r2SCAN+rVV10 predicts that wurtzite Al0.83Sc0.17N with Lu on 4.17% of the cation sites (stress-free, one quasi-random Al38Sc8Lu2N48 cell, single domain) (remark: not checked against measurements) has an elastic constant C11 of 336 GPa, an elastic constant C12 of 145 GPa, an elastic constant C13 of 127 GPa, an elastic constant C33 of 274 GPa and an elastic constant C44 of 104 GPa. rev-vdW-DF2 predicts that I in place of one Si atom 3.1 Å below the Si-terminated C54-TiSi2(111) surface (axes a < b < c) (remark: this method missed its lab check on pure metals; the clean surface is partly reconstructed) has a substitution energy (I taken from gaseous HI minus ½ H2, Si returned to solid Si) of 2.37 eV and a segregation energy (from the like site 4.4 Å deep, negative if this site is favored) of -0.03 eV. B2GP-PLYP-D3(BJ)//ωB97X-D3(BJ) predicts that the WF3 + NH2 dissociation channel of the isolated WF3(NH2) molecule (remark: not checked against measurements; a ground state's spin is unsure) has a bond dissociation energy at 0 K of 3.84 eV. ωB97M-V//ωB97X-D3(BJ) gives gaseous PFBr2 (name: dibromofluorophosphine) a change in the cation's energy on relaxing from the neutral's geometry of -0.53 eV. r2SCAN with semicore states gives an O atom (bonded to 2 In, 1 Ga and 1 Zn at 1.89 to 2.31 Å) in low-density a-InGaZnO4 (ρ = 5.24 g/cm³) (defect-free, quenched sample 7) (remark: such values missed their lab check; a learned potential made the glass; the sign means little, as η is near 1) a quadrupole coupling C_Q of ¹⁷O of -2.03 MHz. HSE06-D3(BJ)//r2SCAN+rVV10 predicts that the etch step (*O)2(*SiH)SiF + HF(g) + H2O(g) → (*O)(*SiH)SiF2 + *OH + H2O(g) (HF breaking the Si-O back bond, with H2O as the proton's relay; O inserted in two of its back bonds) on Si(100)-(2×1):H with one H per dimer atom (1.18 nm² cell) (remark: its k-points omit Γ, so the gap may be too wide) has a theoretical gap of the thin slab with its surface states (before the step) of 2.24 eV, a highest occupied level of the slab (before the step, relative to vacuum) of -5.83 eV, a lowest unoccupied level of the slab (before the step, relative to vacuum) of -3.59 eV, a theoretical gap of the thin slab with its surface states (after the step, with any gaseous product gone) of 2.28 eV, a highest occupied level of the slab (after the step, with any gaseous product gone, relative to vacuum) of -5.73 eV and a lowest unoccupied level of the slab (after the step, with any gaseous product gone, relative to vacuum) of -3.45 eV. DFT-PBEsol gives Ca-substituted wurtzite ZnO (41.7% cation-site substitution) (stress-free, one quasi-random Zn28Ca20O48 cell, single domain) (remark: not checked against measurements) an elastic constant C11 of 149 GPa, an elastic constant C12 of 101 GPa, an elastic constant C13 of 92 GPa, an elastic constant C33 of 92 GPa and an elastic constant C44 of 34 GPa. PBEsol on r2SCAN geometries gives a recoil event initiated on the oxygen sublattice of hafnium(IV) oxide (HfO2) (monoclinic baddeleyite structure, axes a < b < c, β = 99°, bonded to 4 Hf, 192-atom cell at 0 K, kicked about 3° off [-100], 43° from pointing at a bonded neighbour, on a line that passes 1.2 Å from the O atom 2.2 Å ahead, one trajectory after a recoil of 20.6 eV) (remark: not checked against measurements) an energy stored in the relaxed damage of 5.07 eV. RPBE//rev-vdW-DF2 gives SiH2OCH(CH2N(CH3)2)(CH3)_ad → dmap_ad + SiH2_ad at the (100) surface of Ni2Si (δ phase, Ni-terminated, b < a < c) (dmap: 1-dimethylamino-2-propoxide) (remark: a much lower path may exist) an activation barrier from the adsorbed reactant of 1.27 eV. HSE06 on r2SCAN geometries predicts that an O atom (neighbours Zn at 1.90 Å (which has 3 O), In at 2.07 Å (5 O), In at 2.07 Å (4 O); 3.07 Å from the defect) at an O vacancy (charge +1; the missing O was bonded to 1 In and 3 Zn; nearest metals Zn at 1.6 Å, Zn at 1.9 Å, In at 2.5 Å, Zn at 3.2 Å and Zn at 3.5 Å) in amorphous indium gallium zinc oxide with an atomic ratio of In:Ga:Zn = 2:1:2 (remark: not checked against measurements; a learned potential made the glass; this form is never the stable one in HSE06) has an isotropic ¹⁷O hyperfine coupling of -27.1 MHz, a principal ¹⁷O hyperfine value (smallest in size) of -20.7 MHz, a principal ¹⁷O hyperfine value (middle in size) of -21.1 MHz and a principal ¹⁷O hyperfine value (largest in size) of -39.5 MHz. rev-vdW-DF2 predicts that the reaction Ru(acac)2(CO)2* → Ru(acac)(CO)2* + acac* on Ru/Si-terminated CsCl-type RuSi(110) (acac: acetylacetonate) (remark: this method puts whole depositions too far uphill) has a reaction energy (each species adsorbed separately) of -1.67 eV. r2SCAN with semicore states gives an O atom (bonded to 2 In and 1 Ga at 1.85 to 2.25 Å) in amorphous In-Ga oxide (In:Ga = 2:1) (defect-free, quenched sample 1) (remark: such values missed their lab check; a learned potential made the glass) a quadrupole coupling C_Q of ¹⁷O of -2.46 MHz. r2SCAN+rVV10//rev-vdW-DF2 gives SiN adsorbed on Si-terminated CoSi2(111) (remark: the same calculation in rev-vdW-DF2 missed its lab check) a formation energy (against NH3(g), SiH4(g) and H2(g)) of 0.24 eV. TASK gives an O vacancy near the interface of amorphous Al2O3 on amorphous In3GaZn2O8 (3.2 Å into the amorphous Al2O3 from interface 2, at a site bonded to 3 Al) (remark: one site in one model; one charge is only metastable; a nearby site is lower; a lower state of another sort isn't counted; not converged with the cell's size; a lower structure may be missing; the same calculation in HSE06 missed its lab check) a transition level above valence band of amorphous In3GaZn2O8 (+2/+1) of 3.24 eV and a transition level above valence band of amorphous In3GaZn2O8 (+2/0) of 2.78 eV. r2SCAN+rVV10//rev-vdW-DF2 gives CH2CO(a) → CH2(a) + CO(a) on the iridium (211) surface (remark: the same calculation in rev-vdW-DF2 missed its lab check; the saddle is mainly another motion than the bond's breaking) an activation barrier from the adsorbed reactant of 0.00 eV and an energy of the transition state relative to the gas-phase reactant of -2.45 eV. optB88-vdW//rev-vdW-DF2 gives Al(acac)Cl2 adsorbed on Al/Rh-terminated RhAl(110) (acac: acetylacetonate) (remark: the same calculation in rev-vdW-DF2 missed its lab check on binding energies) a harmonic free energy of adsorption at 10 Pa (200 °C) of -0.06 eV, a harmonic free energy of adsorption at 10 Pa (300 °C) of 0.27 eV and a harmonic free energy of adsorption at 10 Pa (400 °C) of 0.60 eV. r2SCAN ΔSCF on r2SCAN+rVV10 geometries gives a surface O atom (bonded to 5 Al; 2.2 Å below the adsorbate-free surface's top heavy atom; one of 2 alike) beside intact adsorbed MgCp2 on clean α-Al2O3(0001) (coverage 0.73 per nm²) (remark: its lab check passed, but had no case like this; partly dissociated, with a bond stretched by over 18%) a core-level O 1s binding energy (from the vacuum level of the adsorbate-free surface, calibrated to one measured line) of 535.68 eV, a core-level O 1s binding-energy shift (relative to the substrate's own line) of 0.34 eV, an initial-state part of the O 1s shift (relative to the substrate's own line) of 0.39 eV and a final-state (screening) part of the O 1s shift (relative to the substrate's own line) of -0.05 eV. rev-vdW-DF2 gives an ordered monolayer of the amine C10H6F17N (R-NH2 → RNH2*, R = 1H,1H,2H,2H-perfluorodecyl) on pristine (101) face of TiO2 in the anatase structure (remark: this kind of calculation missed its lab check) a packing density with the lowest energy per molecule (out of 2.07, 2.58 and 3.45) of 2.07 molecules/nm². DFT-r2SCAN predicts that a Ga atom (bonded to 4 O; 3.93 Å from the defect) at interstitial H (charge -1; as a hydroxyl; nearest metals Zn at 2.3 Å, Zn at 2.4 Å, Ga at 2.5 Å, In at 2.7 Å and In at 3.0 Å) in amorphous indium gallium zinc oxide with an atomic ratio of In:Ga:Zn = 1:2:1 (remark: not checked against measurements; a learned potential made the glass; metals trap two of the electrons, and in HSE06 such forms are almost never as stable as charge +1; without the cell's charged background, about 0.2 eV higher per unit of positive charge; with the core hole its sign may differ) has an initial-state Ga 1s binding-energy shift (relative to its element's mean in the defect-free film) of 0.10 eV and an initial-state Ga 1s binding-energy shift (relative to the same atom without the defect) of 0.00 eV. DFT-PBEsol predicts that ZrO2 (polar orthorhombic, No. 29) doped with Ba and Nb on 3.12% and 6.25% of the cation sites respectively (stress-free, one quasi-random Zr29Nb2BaO64 cell, single domain, axis 1 the long one and 3 along the polarization as counted from fluorite) (remark: not checked against measurements) has an elastic constant C44 of 76 GPa, an elastic constant C55 of 78 GPa and an elastic constant C66 of 111 GPa. r2SCAN+rVV10 predicts that the reaction SiH2Cl2(g) → SiH2Cl* + Cl* (dissociative adsorption; SiH2Cl goes to the Sn atom and Cl to the Si atom) at the two atoms of one dimer (bare Si and bare Sn) on otherwise H-terminated Si(001)-(2×1) (2.36 nm² cell) (remark: not checked against measurements) has an adsorption energy before reaction (negative if bound) of -0.43 eV and a reaction energy (from the separated reactants to the product) of -1.82 eV. r2SCAN-D4//PBE0-D3(BJ) predicts that the gas-phase reaction BCl3 → BCl2 + Cl (remark: not checked against measurements) has a reaction enthalpy at 298 K of 481.4 kJ/mol. RPBE predicts that the Co monomer at an A step (square microfacet) on Al(111) (remark: the adatom is metastable, as it's lower once it enters or rearranges the surface) has an energy at the step's foot relative to the terrace of -1.291 eV. Experiment gives LuAu2In (Fm-3m) a = 6.822 Å. RPBE predicts that LuAu2In (space group Fm-3m, cubic) has a lattice constant a of 7.008 Å.